First-principles data

Mo3 Ta1 (Cmmm, No. 65); DFT-PBEsol (remark: without LO-TO splitting); maximum zone-center phonon frequency (no LO-TO splitting) 258 cm-1
D022 TiAl₃ (I4/mmm, No. 139), +0.8% uniaxial strain along [001]; DFT (LDA) (remark: without LO-TO splitting); maximum zone-center phonon frequency (no LO-TO splitting) 359 cm-1
C1 N2 Ta1 V2 (P3m1, No. 156); DFT-PBEsol (remark: without LO-TO splitting); maximum zone-center phonon frequency (no LO-TO splitting) 719 cm-1
B1 NaI, at 2 GPa; DFT-PBE (remark: without LO-TO splitting); maximum zone-center phonon frequency (no LO-TO splitting) 136 cm-1; vs lab value: NaI (Fm-3m): highest zone-centre phonon = 115 cm⁻¹ (film, far-infrared transmission)
rock salt PbSe (Fm3̄m, No. 225), -2.4% biaxial strain in the (001) plane; PET-MAD-S 1.6 (machine-learned potential) (remark: without LO-TO splitting); maximum zone-center phonon frequency (no LO-TO splitting) 74 cm-1; vs lab value: unstrained PbSe (rock-salt, Fm-3m): zone-centre TO phonon = 5.5 meV
rock salt PbS, at 4.5 GPa; DFT-PBEsol (remark: without LO-TO splitting); maximum zone-center phonon frequency (no LO-TO splitting) 113 cm-1; vs lab value: PbS (Fm-3m) at ambient pressure: highest zone-centre phonon = 65.04 cm⁻¹ (300 K, zone-centre TO phonon)
trigonal Mg₃As₂; DFT-PBEsol (remark: without LO-TO splitting); maximum zone-center phonon frequency (no LO-TO splitting) 285 cm-1
wurtzite CuI (P6₃mc, No. 186); PET-OMAD-S (machine-learned potential) (remark: without LO-TO splitting); maximum zone-center phonon frequency (no LO-TO splitting) 156 cm-1; vs lab value: CuI (zinc blende (gamma), F-43m): highest zone-centre phonon = 133.3 cm⁻¹ (single crystal, 10 K, first-order Raman scattering)